Computed values

r²SCAN+rVV10 run on Sn₂TiTe₂Se₄ (No. 12), (001) biaxial strain, ε = -2% finished: lattice constant a = 6.702 Å, lattice constant b = 11.32 Å, lattice constant c = 6.440 Å, density = 5.826 g/cm³, mean distance to the nearest neighbour = 2.653 Å, shortest distance from Sn to its first shell of neighbours = 2.683 Å
r²SCAN run on calcium palladium oxide CaPd₄O₈ (No. 166), +3% (0001) biaxial strain, out-of-plane dimension fixed (remark: doubtful: the average over energy may be far from the value at the Fermi level itself, and can even change the other way) finished: density of states within about 0.4 eV of the Fermi level = 0.689 states/eV per atom
TM run on In3Te4 (R-3m), +3% uniaxial strain along [0001] finished: calculated band gap = 0.00 eV
PBEsol run on Hg3GeO4 (P1) finished: median energy of the optical transitions = 4.931 eV
PBEsol run on ZrGeO₄ (No. 125), (001) biaxial strain, ε = -1% finished: volume = 10.1 Å³/atom; vs experimental value: unstrained ZrGeO4 (I41/a): volume 10.41 Å³/atom (diffraction)
LDA run on tungsten tin sulfide W₂SnS₆ (No. 156) finished: density of states within about 0.2 eV of the Fermi level = 0.076 states/eV per atom
HSE06 run on Ti₂CuAl₃ intermetallic (No. 194) finished: calculated band gap = 0.00 eV
r²SCAN run on chromium germanide Cr₃Ge (No. 194) finished: density of states within about 0.2 eV of the Fermi level = 0.733 states/eV per atom